With MACE-MPA-0 (machine-learned potential), we obtain for Ni4FeNd (P-6m2) a volume per atom of 14 Å3/atom.
Calculations on Nb3W3C4 (P4mm) (at 2.5 GPa) with PET-OMat-S (machine-learned potential) yield a volume per atom of 12 Å3/atom.
As measured, unstrained Zn2CaP2 (P-3m1) has a volume of 19.31 Å³/atom (diffraction). With SCAN, we obtain for Zn2CaP2 (P-3m1) ((0001) in-plane biaxial strain of -2%) a volume per atom of 18 Å3/atom.
With r2SCAN, we obtain for NbTaK2O6 (P4mm) a volume per atom of 13 Å3/atom.
Calculations on AlB5N6 (Amm2) with PET-OMAD-S+D3(BJ) (machine-learned potential) yield a volume per atom of 10 Å3/atom.
Experimentally, GaP (F-43m) has a volume of 20.24 Å³/atom (diffraction). Calculations on 3C-gallium(III) phosphide with r2SCAN yield a volume per atom of 20 Å3/atom.
With PBEsol, we obtain for AlFeBi2O6 (P4/mmm) (P = 4.5 GPa) a volume per atom of 10 Å3/atom.
With PBE, we obtain for PdNi2 (I4/mmm) (spins alternating (100) planes) a volume per atom of 12 Å3/atom.
In experiments on unstrained SiC (51-layer polytype, R3m), the volume is 10.34 Å³/atom (diffraction). Calculations on 4H-silicon carbide (P63mc) (+1% axial strain in the [11-20] direction) with Tersoff (force field) yield a volume per atom of 10 Å3/atom.
As measured, unstrained Ga3Ni5 (Cmmm) has a volume of 11.92 Å³/atom (diffraction). With r2SCAN, we obtain for Ga3Ni5 (Cmmm) (-2% axial strain in the [001] direction) a volume per atom of 11 Å3/atom.
Experiment gives unstrained NbSrO3 (Pnma) a volume of 13.07 Å³/atom (diffraction). With PET-OMat-S (machine-learned potential), we obtain for cubic perovskite NbSrO3 ((001) in-plane biaxial strain of -1.2%) a volume per atom of 13 Å3/atom.
Calculations on PbSiGe2 (P3m1) (-1.5% axial strain in the [0001] direction) with PBE yield a volume per atom of 27 Å3/atom.
With PBEsol, we obtain for Ga5SbAs6 (P3m1) a volume per atom of 25 Å3/atom.
With PBE, we obtain for YCrO3 (Pnma) (+2% biaxial strain in the (100) plane) (remark: not the ground state) a volume per atom of 11 Å3/atom.
With MACE-MPA-0 (machine-learned potential), we obtain for magnesium gallate (R3m) a volume per atom of 11 Å3/atom.
Calculations on MgNaP (P63mc) ((0001) in-plane biaxial strain of +1.5%) with LDA yield a volume per atom of 24 Å3/atom.
In experiments on PtSi (Pnma), the volume is 14.95 Å³/atom (diffraction). With r2SCAN, we obtain for orthorhombic platinum silicide a volume per atom of 15 Å3/atom.
With SevenNet-0 (machine-learned potential), we obtain for ordered W0.5Mo0.5O3 (Pmm2) ((001) in-plane biaxial strain of -1.5%) a volume per atom of 14 Å3/atom.
Experiment gives MnTe (P63/mmc) a volume of 25.20 Å³/atom (diffraction). With CHGNet 0.3.0 (machine-learned potential), we obtain for NiAs-type manganese(II) telluride (remark: not the ground state) a volume per atom of 23 Å3/atom.
Calculations on PdIr2 (I4/mmm) (-4.5% axial strain in the [001] direction) with LDA yield a volume per atom of 14 Å3/atom.
With PBE, we obtain for Ga5CoTi (P4/mmm) a volume per atom of 15 Å3/atom.
With SevenNet-0 (machine-learned potential), we obtain for In4O4SeS (P-6m2) a volume per atom of 16 Å3/atom.
In experiments on unstrained C (Fd-3m), the volume is 5.67 Å³/atom (313 K, diffraction). Calculations on cubic diamond (carbon) (-1.5% axial strain in the [110] direction) with r²SCAN+D3(BJ) yield a volume per atom of 6 Å3/atom.
Calculations on MoNb2N3 (P-6m2) (-3% axial strain in the [1-100] direction) with PBEsol yield a volume per atom of 10 Å3/atom.
Calculations on YSc2GaN4 (I-4m2) with PET-MAD-S 1.6 (machine-learned potential) yield a volume per atom of 12 Å3/atom.
In the lab, unstrained AgCl (Fm-3m) shows a volume of 21.33 Å³/atom (diffraction). With MACE-MPA-0+D3(BJ) (machine-learned potential), we obtain for rock salt silver(I) chloride (-0.75% axial strain in the [110] direction) a volume per atom of 21 Å3/atom.
With MACE-MPA-0 (machine-learned potential), we obtain for In2MgSbP (P63mc) a volume per atom of 27 Å3/atom.
In the lab, YTaO4 (P2/c) shows a volume of 12.22 Å³/atom (diffraction). With PET-MAD-S 1.6+D3(BJ) (machine-learned potential), we obtain for M'-YTaO4 (P2/c) a volume per atom of 12 Å3/atom.
Calculations on Sn2Li2C3 (R3m) with PBEsol yield a volume per atom of 14 Å3/atom.
With PBE, we obtain for Co2Hf3Si3 (Cmcm) a volume per atom of 15 Å3/atom.
With LDA, we obtain for InZnGe (F-43m) a volume per atom of 21 Å3/atom.
Calculations on ordered Sn0.5Ge0.25Si0.25 (P3m1) (+1% axial strain in the [0001] direction) with PET-OMAD-S (machine-learned potential) yield a volume per atom of 28 Å3/atom.